Calculated properties

We ran DFT (PBEsol) on Ca2NH (P-3m1) (-1% uniaxial strain along [0001]) and found that its mean transverse strain is 0.018 %.
When trigonal GeBiSb₃Te₇ (P3m1) (+1% biaxial strain parallel to (0001)) is calculated with rev-vdW-DF2, the lattice constant a is 4.368 Å, the lattice constant c is 23.48 Å, the density is 6.590 g/cm³, the mean distance to the nearest neighbour is 3.055 Å, the shortest distance from Te to its first shell of neighbours is 3.017 Å and the longest distance from Te to its first shell of neighbours is 3.272 Å.
When tetragonal palladium arsenide Pd₃As (I4̄) (in the Pd₃P lattice) is calculated with DFT-LDA, the mean distance to the nearest neighbour is 2.418 Å and the mean distance from the As site to its 9 nearest neighbours is 2.471 Å.
We ran r2SCAN meta-GGA on thortveitite-type Mn₂V₂O₇ (ε_[100] = +1.5%, uniaxial) (remark: doubtful) and found that its hole mass (harmonic mean over directions) is 0.720 m_e.
We ran DFT (PBEsol) on calcite-type VBO₃ (R3̄c) (-2.4% biaxial strain parallel to (0001)) and found that its net moment is 0.40 μB per atom. Experimentally, unstrained VBO3 (R-3c) has a saturation moment per atom of 0.362 μB (single crystal, static magnetisation).
When monoclinic hafnium titanium oxide HfTi₃O₈ (Pm) is calculated with HSEsol, the theoretical smallest direct gap is 4.771 eV.
We ran PBE+U on orthorhombic sodium calcium nickel fluoride NaCaNi₂F₇ (Imma) and found that its net moment is 0.00 μB per atom.
When La4AgNiO8 (Cmmm) is calculated with r2SCAN meta-GGA, the largest spin moment on one atom is 1.340 μB.
When monoclinic RbSbO₂ (C2/c) is calculated with HSE06@PBE, the theoretical band gap is 3.19 eV.
We ran DFT-LDA on orthorhombic Pb₂SSe (Imma) (remark: doubtful: it includes the strain energy of another functional's geometry) and found that its energy relative to the R-3m order is 4.820 meV/atom.
When monoclinic In₄GaAs₂Sb₃ (Cm) is calculated with PBE+D3(BJ), the energy of formation is -0.11 eV per atom.
We ran MACE-MPA-0 (machine-learned potential) on cubic Au₂PdSn intermetallic (Fm3̄m) (remark: without LO-TO splitting) and found that its top optical phonon is 120 cm⁻¹.